| Formula | Space group | System | Functional | Remark | Calculated band-gap energy [eV] | experimental value |
|---|---|---|---|---|---|---|
| L12 Pt3Cd | - | -0.8% biaxial strain in the (001) plane | PBEsol | - | 0.0 | - |
| GeZr2S3Se3 | P3m1 | - | LAK | - | 0.4 | - |
| rhombohedral In2Al2P3Sb | R3m, rhombohedral | +1% biaxial strain in the (11-20) plane | HSE06 | - | 1.0 | - |
| CdSiP2 chalcopyrite | - | - | PBE0 | - | 2.7 | band gap = 2.2 eV |
| TiIn | Pmma | on the lattice of TiAl | r2SCAN | - | 0.0 | - |
| β-TaNO | P2_1/c, monoclinic | - | PBE0+SOC | - | 3.9 | band gap = 2.29 eV |
| chalcopyrite AgInTe2 | - | - | HSE06 | - | 1.0 | band gap = 0.95 eV (chalcopyrite) |
| tetragonal SrO | P4_2/mnm, tetragonal | on the lattice of BaO | DD-RSH-CAM+SOC | - | 5.1 | unstrained SrO (rocksalt, Fm-3m): band gap = 6.1 eV (powder, O K-edge XES and XAS) |
| Ga5N2P2Sb | R3m | - | HSEsol | - | 0.0 | - |
| monoclinic Hg3NI3 | Pm, monoclinic | - | HSE06 | - | 0.7 | - |
| cubic Ti6IrBi | Pm-3, cubic | +0.5% biaxial strain in the (001) plane | HSE06 | - | 0.0 | - |
| hexagonal YAu5 | P-62m, hexagonal | - | HSE06 | - | 0.0 | - |
| monoclinic Mg2Hg4TeSSe4 | C2/m, monoclinic | - | HISS | - | 0.0 | - |
| Mo2SSe2Te | Pm | -1% biaxial strain in the (001) plane | HSE06+D3 | - | 1.4 | - |
| NaLiBe2Sb2 | P-3m1 | +1.2% uniaxial strain along [11-20] | DD-RSH-CAM | - | 1.3 | - |
| tetragonal Ga4GeSb2Te | I-42m, tetragonal | - | r2SCAN | - | 0.5 | - |
| hexagonal LaSH | P6_3/mmc, hexagonal | - | HSE06 | - | 3.1 | - |
| Mg3BeS4 | R-3m | - | HSE06 | - | 3.2 | - |
| TiZrGe | I4/mmm | on the lattice of TiVGe | PBEsol | - | 0.0 | - |
| tetragonal AgCuCdSiS4 | I-4, tetragonal | - | HSE06 | - | 2.1 | - |
| Ru2Co2Ni | P2/m | -3% biaxial strain in the (001) plane | HSE06 | - | 0.0 | - |
| orthorhombic ScMoN3 | Pmc2_1, orthorhombic | - | LDA | - | 0.9 | - |
| orthorhombic Al3GaC2O2 | Fmm2, orthorhombic | +0.8% uniaxial strain along [010] | HISS | - | 2.6 | - |
| rhombohedral BaZnS2 | R-3m, rhombohedral | - | AM05 | - | 2.7 | - |
| cubic VMnAl2 | F-43m, cubic | - | rSCAN | - | 0.4 | - |
| Ga3AlPSb3 | Cm | - | PBEsol | doubtful: the gap is so narrow that the bands may be crossed or inverted | 0.0 | - |
| orthorhombic ordered Sn0.25Ge0.125Si0.625 | Pmm2, orthorhombic | - | HISS | - | 0.8 | - |
| ZnCdGe2P3As | P1 | on the lattice of ZnCdSi2P3As | HSE06 | - | 1.7 | - |
| orthorhombic Cd3PbSe4 | Pmmm, orthorhombic | - | HSE06 | - | 0.0 | - |
| tetragonal Co2NbSi3 | P-4m2, tetragonal | - | PBEsol | - | 0.0 | - |
| tetragonal Ni2CuGa | I4/mmm, tetragonal | - | r2SCAN | - | 0.0 | - |
| beta-Ga2O3 | C2/m | -2.4% biaxial strain in the (100) plane | HSE06 | - | 4.3 | unstrained Ga2O3 (C2/m): band gap = 4.7 eV (approximate value) |